FeSi-type RuSi by DFT (PBE) → atomic volume 13.3 Å3/atom
ceria (CeO2) by r2SCAN meta-GGA → atomic volume 13.4 Å3/atom; vs experiment: volume 13.19 Å³/atom (295 K, diffraction)
MgCdS2 (R3m) by r2SCAN meta-GGA → atomic volume 24.0 Å3/atom
NbSiC2 (P63mc) by DFT (PBE) → atomic volume 12.4 Å3/atom